First-principles data

Ta2NbRu2Cu (P4mm), (110) surface, 6.4 Å film by HSE12s → work function φ 4.42 eV
monoclinic C2CoLa (#9), Mn at the Co position, 1 in 8 by r2SCAN+rVV10 → substitution energy 0.35 eV
AgBS2, (100) film, about 13 Å thick (on the ordered crystal's own axes) by HSE → calculated minimum direct band gap 2.414 eV
rhombohedral LaRh6Se8 (#148), neutral Se on the Rh site, 30-atom cell, from the pure elements by r²SCAN → defect formation energy 1.65 eV
trigonal BaCl6InLi (#149), (11-20) surface plane, 9.9 Å film by HISS → calculated minimum direct band gap 5.266 eV
tetragonal GaRh6V (#123), neutral Rh vacancy (next to 8 Rh and 4 V), 32-atom cell, from the pure elements by PET-OMat-S (machine-learned potential) → defect formation energy 2.03 eV
tetragonal Al5Ni2RhRu2 (#99), neutral Ru vacancy (8-fold site), 40-atom cell, from the pure elements by r2SCAN-L (remark: doubtful: it includes the strain energy of another functional's geometry) → defect formation energy 1.32 eV
rhombohedral As6Mn4S3 (#160), Ge at the As position (site 2 of 4), 1 in 12 by LDA (remark: doubtful: it includes the strain energy of another functional's geometry) → substitution energy 0.19 eV
SiGeBi2Te6 (P31m) by rev-vdW-DF2 → E_form -0.16 eV/atom
tau4-Al3FeSi2 (#60), As at the Si position, 1 in 8 by r²SCAN → unit-cell edge length a 6.038 Å, b-axis length 6.030 Å, c 9.463 Å, ⟨d⟩ from the doped site to its 9 NNs 2.672 Å, change in cell volume per atom 0.955 %
monoclinic As4Bi2Po6Se3 (#12) by HSE06+D3(BJ) → calculated band gap 0.39 eV
rhombohedral AgCr4Se6Te2Zn (#160) by HSE (remark: doubtful: it includes the strain energy of another functional's geometry) → E_form -0.68 eV/atom
TaVGe (Pnma) by vdW-DF2 (remark: doubtful: it includes the strain energy of another functional's geometry) → E_form -0.09 eV/atom
triclinic F3O4PSn3 (#1), N at the O position (1-fold site), 1 in 12 by r2SCAN+rVV10 → calculated width of the largest electronic gap close to EF 2.436 eV, calculated occupied-unoccupied gap 0.966 eV [expt.: F3O4PSn3 (R3): optical gap = 4.31 eV (at room temperature, by diffuse reflectance, on a powder)]
hexagonal RbScTe2 (#194), (11-20) surface plane, 8.5 Å film by HISS+SOC → E_vac − E_VBM 4.89 eV
monoclinic Co4CuFePdPt5 (#6) by HISS (remark: doubtful: the cell isn't fully relaxed) → density of states within about 0.4 eV of the Fermi energy 0.247 states/eV per atom, spin polarization near the Fermi level -23.01 %, largest local spin magnetic moment μ_spin 3.567 μ_B
monoclinic Bi3SbY4 (#13) by LDA → density of states within about 0.4 eV of the Fermi energy 0.164 states/eV per atom
tetragonal BiMg8 (#139), (100) surface plane, 14.6 Å film by GGA-PBEsol → density of states within about 0.2 eV of the Fermi energy 0.410 states/eV per atom
triclinic La13Zn2 (#2), Cd at the Zn position, 1 in 4 by SG4 → density of states within about 0.4 eV of the Fermi energy 1.438 states/eV per atom
monoclinic ordered Cd0.4Hg0.6S0.2Te0.8 (#8), neutral Te vacancy (site 4 of 4), 30-atom cell by r²SCAN → calculated width of the largest electronic gap close to EF 0.240 eV, calculated occupied-unoccupied gap 0.240 eV
hexagonal CaPd2Sn (#194) by HSE12 → calculated band gap 0.00 eV
Y4Al3GaO12 (P-1) by MACE-MPA-0+D3(BJ) (machine-learned potential) → E_form -3.42 eV/atom
monoclinic Pt3S2Se2Te2 (#8), neutral Se vacancy (site 2 of 2), 36-atom cell by r2SCAN+rVV10 → density of states within about 0.4 eV of the Fermi energy 0.283 states/eV per atom
monoclinic Nb6W (#12) by PET-OMAD-S (machine-learned potential) → E_form -0.01 eV/atom
tetragonal HI2Rb (#140) by r²SCAN → atomic volume 38.2 A^3/atom
YSc2Te4, (001) film, about 13 Å thick (on the ordered crystal's own axes), with S for the outermost Te by HSE → work function φ 4.36 eV
monoclinic As2Fe3P2RuY2 (#5) by HISS+SOC → atomic volume 14.6 A^3/atom
Zr4PdAu (P4/mmm), (110) surface, 7.0 Å film by GGA-PBEsol → density of states within about 0.2 eV of the Fermi energy 1.595 states/eV per atom
W (wolfram), La on a lattice site, 12.5% La by HSE → density of states within about 0.4 eV of the Fermi energy 0.475 states/eV per atom
triclinic BrF6HgP (#1), two-dimensional structure, 2 layers by HSE06+D3 → cleavage energy Ecl 0.53 J/m²
D03 Mg3Y (Fm-3m), neutral Y vacancy, 32-atom cell, Y-rich by MACE-MPA-0 (machine-learned potential) → defect formation energy 0.49 eV
tetragonal ordered SrPd2Ge1.5Si0.5 (#115), Cu at the Pd position (site 3 of 3), 1 in 16 by SevenNet-l3i5 (machine-learned potential) → substitution energy 0.85 eV